Calculated properties

Compound & Symmetry & Case & Functional & Result & lab value \\
\hline
fluorite-type Al$_{2}$Cu & - & - & DFT (r2SCAN) & cell parameter a 5.735 angstrom & - \\
wurtzite ZnO & P63mc & - & DFT-PBE & cell parameter a 3.279 angstrom; c-axis lattice parameter 5.294 angstrom & a = 3.25, c = 5.21 Å (wurtzite, 300 K) \\
BiSbTe$_{3}$ & R3m & point defect $\mathrm{In_{Bi}}$, 1 out of 7 & rVV10 & cell parameter a 4.424 angstrom; c-axis lattice parameter 31.09 angstrom; ⟨d⟩ from the doped site to its 6 NNs 3.115 angstrom; per-atom volume change ΔV/V$_{0}$ -0.879 % & - \\
TiNi3-type ThPd$_{3}$ & P6$_{3}$/mmc & - & DFT (r2SCAN) & cell parameter a 5.877 angstrom; c-axis lattice parameter 9.901 angstrom; mass per unit volume 12.36 g/cm^3; mean nearest-neighbor separation 2.888 angstrom; mean separation ⟨d⟩ between thorium and its 12 closest neighbors 2.981 angstrom & a = 5.858, c = 9.814 Å (D0_24 (TiNi3 type), X-ray powder diffraction) \\
RbO & Immm & - & DFT (r2SCAN) & cell parameter a 4.184 angstrom; lattice constant b 5.995 angstrom; c-axis lattice parameter 7.074 angstrom; mass per unit volume 3.798 g/cm^3; mean nearest-neighbor separation 2.167 angstrom; separation of the closest pair of atoms 1.518 angstrom & a = 4.201 Å (experimental cell quoted from Crystal Structures 1, on the paper's own axes), density 3.6 g/cm³ \\
TaNbCN & Pmm2 & - & DFT-PBEsol & cell parameter a 3.124 angstrom; lattice constant b 4.393 angstrom; c-axis lattice parameter 6.290 angstrom; mass per unit volume 11.54 g/cm^3; mean nearest-neighbor separation 2.177 angstrom; separation of the closest pair of atoms 2.161 angstrom & - \\
HfTaTe$_{4}$ & P2/m & - & r2SCAN+D3(BJ) & cell parameter a 6.615 angstrom; lattice constant b 3.813 angstrom; c-axis lattice parameter 6.798 angstrom; mass per unit volume 8.423 g/cm^3; mean nearest-neighbor separation 2.817 angstrom; conventional unit-cell parameter β 90.10 ° & - \\
HfTiGe$_{2}$Si$_{2}$ & C2 & - & DFT-PBE & cell parameter a 5.049 angstrom; lattice constant b 8.645 angstrom; c-axis lattice parameter 5.109 angstrom; mass per unit volume 7.324 g/cm^3; mean nearest-neighbor separation 2.643 angstrom; conventional unit-cell parameter β 119.5 ° & - \\
FeS & Pnma & - & DFT-PBE & cell parameter a 5.197 angstrom; lattice constant b 3.332 angstrom; c-axis lattice parameter 5.578 angstrom; mass per unit volume 6.045 g/cm^3; mean nearest-neighbor separation 2.234 angstrom; separation of the closest pair of atoms 2.234 angstrom & FeS (phase not stated): density 4.84 g/cm³ (293 K) \\
KNaLi2Te2 & Pmma & - & DFT-PBEsol & cell parameter a 6.556 angstrom; lattice constant b 6.587 angstrom; c-axis lattice parameter 7.489 angstrom & - \\
NbWS2Se2 & Cm & - & PBE+D3(BJ) & cell parameter a 12.20 angstrom; lattice constant b 3.293 angstrom; c-axis lattice parameter 5.718 angstrom; mass per unit volume 7.301 g/cm^3; mean nearest-neighbor separation 2.460 angstrom; conventional unit-cell parameter β 99.09 ° & - \\
Pb$_{2}$STe & R-3m & - & DFT (r2SCAN) & cell parameter a 4.423 angstrom; c-axis lattice parameter 21.62 angstrom & - \\
Al$_{5}$P$_{2}$As$_{3}$ & R3m & - & DFT-PBE & cell parameter a 3.987 angstrom; c-axis lattice parameter 48.84 angstrom & - \\
ScInAl2O6 & R3 & Zn substituting for Al (site 1 of 2), 1 in 8 & DFT-PBEsol & cell parameter a 5.132 angstrom; c-axis lattice parameter 13.39 angstrom; ⟨d⟩ from the doped site to its 6 NNs 2.061 angstrom; per-atom volume change ΔV/V$_{0}$ 1.933 % & - \\
Cd$_{6}$SnSb & P4/mmm & point defect $\mathrm{Pb_{Cd}}$ (next to 8 Cd and 2 Sb), 8.33% Pb doping & DFT (r2SCAN) & cell parameter a 5.790 angstrom; c-axis lattice parameter 5.995 angstrom; ⟨d⟩ from the doped site to its 10 NNs 3.267 angstrom; per-atom volume change ΔV/V$_{0}$ 2.975 % & - \\
Sc$_{2}$AlN$_{3}$ & P-3m1 & point defect $\mathrm{Si_{N}}$ (next to 3 Al and 3 Sc), 8.33% Si doping & DFT-PBEsol & cell parameter a 3.172 angstrom; c-axis lattice parameter 7.551 angstrom; ⟨d⟩ from the doped site to its 6 NNs 2.392 angstrom; per-atom volume change ΔV/V$_{0}$ 7.117 % & - \\
In$_{3}$Ga$_{5}$Te$_{3}$Se$_{5}$ & P3m1 & - & PBE+D3(BJ) & cell parameter a 3.977 angstrom; c-axis lattice parameter 32.90 angstrom & - \\
cubic BAs & F-43m & Te substituting for As, 3.7% Te & DFT (r2SCAN) & cell parameter a 4.805 angstrom; ⟨d⟩ from the doped site to its 4 NNs 2.223 angstrom; per-atom volume change ΔV/V$_{0}$ 1.130 % & - \\
MgBr$_{2}$ & - & free-standing 2D crystal & DFT-PBEsol & cell parameter a 3.812 angstrom; mean nearest-neighbor separation 2.666 angstrom; vertical distance between the top and bottom atoms 3.009 angstrom; mean separation ⟨d⟩ between bromine and its 3 closest neighbors 2.666 angstrom & - \\
GeSiO$_{4}$ & P2$_{1}$2$_{1}$2 & - & DFT-PBE & cell parameter a 4.245 angstrom; lattice constant b 4.697 angstrom; c-axis lattice parameter 5.264 angstrom; mass per unit volume 5.212 g/cm^3; mean nearest-neighbor separation 1.828 angstrom; separation of the closest pair of atoms 1.802 angstrom & - \\
orthorhombic SiS2 & Ibam & P substituting for S, 1 in 24 & PBE+D3(BJ) & cell parameter a 5.272 angstrom; lattice constant b 9.709 angstrom; c-axis lattice parameter 5.526 angstrom; ⟨d⟩ from the doped site to its 2 NNs 2.236 angstrom; per-atom volume change ΔV/V$_{0}$ -0.412 % & - \\
Na3As-type Na$_{3}$P & - & point defect $\mathrm{Ge_{P}}$, 1 out of 6 & DFT (r2SCAN) & cell parameter a 4.957 angstrom; c-axis lattice parameter 8.896 angstrom; ⟨d⟩ from the doped site to its 11 NNs 3.125 angstrom; per-atom volume change ΔV/V$_{0}$ 2.965 % & - \\
Cs$_{2}$SeBr$_{6}$ & Fm-3m & point defect $\mathrm{Ba_{Cs}}$, 1 out of 8 & DFT (r2SCAN) & cell parameter a 10.75 angstrom; ⟨d⟩ from the doped site to its 12 NNs 3.655 angstrom; per-atom volume change ΔV/V$_{0}$ -3.572 % & - \\
Zn$_{6}$S$_{3}$SeTe$_{2}$ & Pmm2 & - & DFT-PBEsol & cell parameter a 4.007 angstrom; lattice constant b 4.007 angstrom; c-axis lattice parameter 16.82 angstrom & - \\
In$_{3}$NPAs & P3m1 & point defect $\mathrm{Ge_{As}}$, 1 out of 9 & DFT-PBEsol & cell parameter a 3.965 angstrom; c-axis lattice parameter 9.994 angstrom; ⟨d⟩ from the doped site to its 4 NNs 2.568 angstrom; per-atom volume change ΔV/V$_{0}$ -0.109 % & - \\
GaAlP$_{2}$ & P-4m2 & - & DFT (r2SCAN) & cell parameter a 3.863 angstrom; c-axis lattice parameter 5.458 angstrom & - \\
AgInTe$_{2}$ & R3m & - & DFT-PBEsol & cell parameter a 4.350 angstrom; c-axis lattice parameter 19.31 angstrom; mass per unit volume 7.521 g/cm^3; mean nearest-neighbor separation 2.846 angstrom; separation of the closest pair of atoms 2.755 angstrom & AgInTe2 (chalcopyrite, I-42d): density 6.12 g/cm³ (X-ray) \\
KLuS$_{2}$ & R-3m & point defect $\mathrm{Sr_{K}}$, 25% Sr doping & DFT-PBE & cell parameter a 3.971 angstrom; c-axis lattice parameter 21.35 angstrom; ⟨d⟩ from the doped site to its 6 NNs 3.065 angstrom; per-atom volume change ΔV/V$_{0}$ -3.489 % & - \\
Li6SbAs & R-3m & - & DFT-PBEsol & cell parameter a 4.474 angstrom; c-axis lattice parameter 21.89 angstrom & - \\
CsCl-type HfRu & - & - & DFT-PBEsol & cell parameter a 3.203 angstrom; mass per unit volume 14.13 g/cm^3; mean nearest-neighbor separation 2.774 angstrom; separation of the closest pair of atoms 2.774 angstrom & a = 3.225 Å (diffraction) \\
TaWMo2S8 & Cm & - & r2SCAN+D3(BJ) & cell parameter a 12.24 angstrom; lattice constant b 3.222 angstrom; c-axis lattice parameter 11.15 angstrom; mass per unit volume 6.215 g/cm^3; mean nearest-neighbor separation 2.405 angstrom; conventional unit-cell parameter β 98.80 ° & - \\
MnAl$_{2}$O$_{4}$ & I4$_{1}$/amd & point defect $\mathrm{Zn_{Al}}$, 1 out of 8 & DFT-PBE & cell parameter a 5.876 angstrom; c-axis lattice parameter 8.224 angstrom; ⟨d⟩ from the doped site to its 6 NNs 2.118 angstrom; per-atom volume change ΔV/V$_{0}$ 0.734 % & - \\